Simulation summary

| compound | space group | case | functional | remark | result | measured |
|---|---|---|---|---|---|---|
| rhombohedral La2RuSe | R-3m | - | DFT (r2SCAN) | - | density 6.858 g/cm³; mean distance to the nearest neighbour 2.970 Å; lattice constant a 4.225 Å; lattice constant c 21.52 Å; mean distance from the Ru site to its 6 nearest neighbours 2.909 Å | - |
| zinc-blende InSb | F-43m | -2% strain applied along the [110] axis | DFT (r2SCAN) | - | density 5.626 g/cm³; mean distance to the nearest neighbour 2.825 Å; shortest distance from In to its first shell of neighbours 2.825 Å; longest distance from In to its first shell of neighbours 2.837 Å; mean transverse strain 0.577 % | unstrained InSb (zincblende, F-43m): density 5.78 g/cm³ (298 K) |
| Mo4WRu | P4/mmm | - | DFT (r2SCAN) | - | density 12.02 g/cm³; mean distance to the nearest neighbour 2.699 Å; lattice constant a 3.138 Å; lattice constant c 9.388 Å; mean distance from the Mo site to its 14 nearest neighbours 2.892 Å | - |
| monoclinic NaMg2InSe3S | Cm | - | hybrid DFT (HSE06) | - | density 3.451 g/cm³; mean distance to the nearest neighbour 2.545 Å; lattice constant a 8.772 Å; lattice constant b 8.670 Å; lattice constant c 7.196 Å; β of the conventional cell 126.8 ° | - |
| Rb2KTlCl4 | P2/m | - | hybrid DFT (HSE06) | - | density 3.292 g/cm³; mean distance to the nearest neighbour 3.245 Å; lattice constant a 8.009 Å; lattice constant b 4.630 Å; lattice constant c 8.023 Å; β of the conventional cell 109.4 ° | - |
| tetragonal LaAgMg4In | P4/mmm | - | DFT (r2SCAN) | - | density 4.371 g/cm³; mean distance to the nearest neighbour 2.967 Å; lattice constant a 4.754 Å; lattice constant c 7.713 Å; mean distance from In to its 11 nearest neighbours 3.342 Å; mean distance from Mg to its 11 nearest neighbours 3.224 Å | - |
| B1 InP | - | +0.5% biaxial strain parallel to (110) | DFT (r2SCAN) | - | density 5.797 g/cm³; mean distance to the nearest neighbour 2.750 Å; shortest distance from P to its first shell of neighbours 2.750 Å; longest distance from P to its first shell of neighbours 2.761 Å; strain normal to the (110) plane -0.351 % | unstrained InP (cubic -43m, F-43m): density 4787 kg/m³, or 4.787 g/cm³ |
| LiNbO3-type NiPbO3 | - | - | DFT (r2SCAN) | doubtful: the cells may be in different spin or electronic states, so their differences needn't come from the stated change | density 9.505 g/cm³; mean distance to the nearest neighbour 2.011 Å; lattice constant a 5.397 Å; lattice constant c 13.04 Å; mean distance from the Pb site to its 6 nearest neighbours 2.403 Å | a = 5.363, c = 14.09 Å |
| orthorhombic Sn2Pb3Si3 | Cmm2 | - | DFT (PBEsol) | - | density 6.403 g/cm³; mean distance to the nearest neighbour 2.582 Å; lattice constant a 8.709 Å; lattice constant b 8.842 Å; lattice constant c 6.354 Å; mean distance from the Pb site to its 4 nearest neighbours 2.818 Å | - |
| hexagonal YHf2Al6 | P6/mmm | - | DFT (r2SCAN) | - | density 6.091 g/cm³; mean distance to the nearest neighbour 2.693 Å; lattice constant a 7.726 Å; lattice constant c 3.205 Å; mean distance from the Hf site to its 14 nearest neighbours 3.048 Å | - |
| L21 TiCo2Sn | - | - | DFT (r2SCAN) | - | density 8.504 g/cm³; mean distance to the nearest neighbour 2.623 Å; lattice constant a 6.056 Å; mean distance from the Sn site to its 8 nearest neighbours 2.623 Å | density 8.49 g/cm³ (AlCu2Mn type, X-ray density), a = 6.077 Å |
| tetragonal MgK2ZnH2F4 | I4/mmm | - | hybrid DFT (HSE06) | - | density 3.037 g/cm³; mean distance to the nearest neighbour 2.022 Å; lattice constant a 6.035 Å; lattice constant c 7.383 Å; mean distance from F to its 2 nearest neighbours 2.134 Å; mean distance from H to its 2 nearest neighbours 1.846 Å | - |
| orthorhombic ordered Hf0.5Ti1.5N | Amm2 | - | DFT (r2SCAN) | - | density 7.423 g/cm³; mean distance to the nearest neighbour 2.102 Å; lattice constant a 3.085 Å; lattice constant b 6.995 Å; lattice constant c 7.259 Å; mean distance from the Ti site to its 3 nearest neighbours 2.087 Å | - |
| NbVMoO8 | Cm | - | DFT (r2SCAN) | - | density 4.112 g/cm³; mean distance to the nearest neighbour 1.769 Å; lattice constant a 19.75 Å; lattice constant b 3.721 Å; β of the conventional cell 90.62 °; mean distance from V to its 5 nearest neighbours 1.851 Å | - |
| orthorhombic Hf3NbCN3 | Immm | - | DFT (r2SCAN) | - | density 12.23 g/cm³; mean distance to the nearest neighbour 2.234 Å; lattice constant a 4.498 Å; lattice constant b 4.537 Å; lattice constant c 9.080 Å; mean distance from the Nb site to its 6 nearest neighbours 2.279 Å | - |
| zinc-blende MgS | - | - | DFT (r2SCAN) | - | density 2.062 g/cm³; mean distance to the nearest neighbour 2.452 Å; lattice constant a 5.662 Å; mean distance from the Mg site to its 4 nearest neighbours 2.452 Å | a = 5.62 Å (zincblende); MgS (Fm-3m): density 2.68 g/cm³ (pycnometry) |
| rhombohedral Ca2Pd3Cu | R-3m | - | DFT (r2SCAN) | - | density 7.040 g/cm³; mean distance to the nearest neighbour 2.753 Å; lattice constant a 5.505 Å; lattice constant c 12.48 Å; mean distance from the Cu site to its 6 nearest neighbours 2.618 Å | - |
| Mo2WN6 | C222 | - | DFT (r2SCAN) | - | density 4.119 g/cm³; mean distance to the nearest neighbour 1.837 Å; lattice constant a 5.787 Å; lattice constant b 10.05 Å; lattice constant c 6.375 Å; mean distance from W to its 4 nearest neighbours 1.843 Å | - |
| YIn | Cmcm | - | DFT (PBEsol) | - | density 6.354 g/cm³; mean distance to the nearest neighbour 3.059 Å; lattice constant a 3.903 Å; lattice constant b 11.79 Å; lattice constant c 4.627 Å; mean distance from the In site to its 2 nearest neighbours 2.969 Å | - |
| cubic IrPS | P213 | - | DFT (r2SCAN) | - | density 9.315 g/cm³; mean distance to the nearest neighbour 2.232 Å; lattice constant a 5.667 Å; mean distance from the P site to its 4 nearest neighbours 2.302 Å | IrPS (pyrite type): density 9.4 g/cm³ (298 K, X-ray density) |
| orthorhombic TiAgInSn | Pmmm | - | DFT (r2SCAN) | - | density 8.260 g/cm³; mean distance to the nearest neighbour 2.949 Å; lattice constant a 4.040 Å; lattice constant b 4.297 Å; lattice constant c 4.508 Å; mean distance from the Ti site to its 12 nearest neighbours 3.030 Å | - |
| 3C-Ag | - | -2% strain applied along the [110] axis | DFT (r2SCAN) | - | density 10.42 g/cm³; mean distance to the nearest neighbour 2.844 Å; shortest distance from Ag to its first shell of neighbours 2.844 Å; longest distance from Ag to its first shell of neighbours 2.910 Å; mean transverse strain 0.715 % | unstrained Ag (Fm-3m): density 10.47 g/cm³ (298 K) |
| orthorhombic TaMo2VSi4 | Pmm2 | - | DFT (r2SCAN) | - | density 7.636 g/cm³; mean distance to the nearest neighbour 2.530 Å; lattice constant a 3.120 Å; lattice constant b 7.560 Å; lattice constant c 4.943 Å; mean distance from the Ta site to its 12 nearest neighbours 2.800 Å | - |
| orthorhombic K2AuSb | Cmcm | - | DFT (PBEsol) | - | density 5.021 g/cm³; mean distance to the nearest neighbour 3.089 Å; lattice constant a 10.45 Å; lattice constant b 7.829 Å; lattice constant c 6.418 Å; mean distance from the Sb site to its 2 nearest neighbours 2.648 Å | a = 10.459 Å (powder diffraction, on the paper's own axes) |
| rhombohedral BaAgAl2 | R-3m | - | DFT (r2SCAN) | - | density 4.589 g/cm³; mean distance to the nearest neighbour 2.893 Å; lattice constant a 4.479 Å; lattice constant c 18.69 Å; mean distance from the Ag site to its 6 nearest neighbours 2.652 Å | - |
| RhB2 | Pmmn | - | DFT (r2SCAN) | - | density 7.488 g/cm³; mean distance to the nearest neighbour 1.905 Å; lattice constant a 2.987 Å; lattice constant b 4.606 Å; lattice constant c 4.014 Å; mean distance from the Rh site to its 8 nearest neighbours 2.204 Å | - |
| monoclinic CdAl2GeSbAs3 | Cm | - | DFT (r2SCAN) | - | density 4.773 g/cm³; mean distance to the nearest neighbour 2.495 Å; lattice constant a 8.377 Å; lattice constant b 8.423 Å; lattice constant c 7.096 Å; β of the conventional cell 125.6 ° | - |
| trigonal NiCo2Sn2 | P3m1 | - | DFT (r2SCAN) | - | density 9.101 g/cm³; mean distance to the nearest neighbour 2.463 Å; lattice constant a 4.148 Å; lattice constant c 5.068 Å; mean distance from the Sn site to its first shell of neighbours 2.634 Å | - |
| monoclinic Sr2CdAgIn2 | Cm | - | DFT (r2SCAN) | - | density 6.090 g/cm³; mean distance to the nearest neighbour 3.056 Å; mean distance from Ag to its 10 nearest neighbours 3.305 Å; mean distance from Cd to its 10 nearest neighbours 3.331 Å | - |
| SrCa3Cu2 | P4mm | - | DFT (r2SCAN) | - | density 3.083 g/cm³; mean distance to the nearest neighbour 3.113 Å; lattice constant a 3.667 Å; lattice constant c 13.41 Å; mean distance from the Cu site to its 8 nearest neighbours 3.127 Å | - |
| rhombohedral Sb | - | - | r2SCAN+D3(BJ) | - | density 6.508 g/cm³; mean distance to the nearest neighbour 2.917 Å; lattice constant a 4.309 Å; lattice constant c 11.59 Å; mean distance from the Sb site to its 3 nearest neighbours 2.917 Å | density 6.691 g/cm³ (at STP), a = 4.308, c = 11.274 Å |
| MgCd4Te2Se3 | P1 | - | DFT (PBEsol) | - | density 5.330 g/cm³; mean distance to the nearest neighbour 2.647 Å; lattice constant a 6.224 Å; lattice constant b 7.616 Å; lattice constant c 7.620 Å; mean distance from the Cd site to its 4 nearest neighbours 2.702 Å | - |